Calculated properties

Task: estimate the DFT-r2SCAN result for the (10-10) surface of InTi3N2 (P63/mmc) (remark: on (10−10), next to Ti).
Answer: r2SCAN activation energy for dissociation of adsorbed H2 0.21 eV, r2SCAN final-state (FS) energy of H2 split into neighbouring adsorbates -0.93 eV and ETS for H2 dissociation in r2SCAN -0.03 eV

Task: estimate the DFT-r2SCAN result for the (10-14) Sc2GeS surface (R-3m).
Answer: E_vac − EF 4.0 eV

Q: What does DFT-r2SCAN give for Mg2PN3 (Cmc21)?
A: The theoretical bandgap energy is 4.3 eV.
Experimentally, Mg2PN3 (Cmc21) has a band gap of 5.3 eV (powder, N K-edge X-ray emission and absorption spectroscopy).

Task: estimate the DFT-r2SCAN result for a neutral oxygen-site vacancy in double perovskite Y2NiRuO6.
Answer: vacancy-induced change in total magnetic moment 0.00 μ_B

Task: estimate the r²SCAN+rVV10 result for the (0 0 1) CaAg2Te2 surface (Pnma).
Answer: surface energy 0.5 J m-2

Q: What does r²SCAN-L give for Ca6Pd5 (Immm)?
A: The ρ is 4.90 g/cc and the Fermi-level density of states is 0.39 per eV per atom.

Task: estimate the DFT-r2SCAN result for Y3AgN (Pnma).
Answer: heat of formation -0.9 eV per atom

Q: What does r²SCANh give for a neutral nitrogen-site vacancy in Zn3WN4 (Pmn21) (N-rich regime)?
A: The energy of formation is 3.4 eV.

Task: estimate the r²SCAN+U result for MnTi2O4 (I41/a) (remark: the magnetic order is undecided).
Answer: highest magnetic moment on any atom 4.06 μ_B, magnetisation μ0M 0.43 T and energy of the lowest non-ferromagnetic order relative to the ferromagnetic state -20 meV per magnetic atom

Q: What does r²SCAN+rVV10, harmonic give for Ba3Pd4Bi4 (Immm)?
A: The frequency of the lowest-lying optic mode at the Brillouin-zone centre (r²SCAN, imaginary taken as negative) is -39 cm^-1, the highest Γ-point phonon frequency without LO-TO splitting (r2SCAN) is 168 cm^-1, the r2SCAN minimum phonon frequency ω_min over cell-doubling modes (< 0 if imaginary) is -38 cm^-1, the frequency of the most unstable phonon mode from r2SCAN (negative, or 0 if all modes are stable) is -39 cm^-1 and the maximum phonon wavenumber at the r2SCAN level is 168 cm^-1.

Q: What does G0W0 from r²SCAN give for Ho(TeO3)Cl (Pnma) (remark: 4f levels left out)?
A: The one-shot GW band gap is 6.23 eV.

Q: What does rev-vdW-DF2 give for N2O (Pnma)?
A: The heat of formation is 0.0 eV per atom.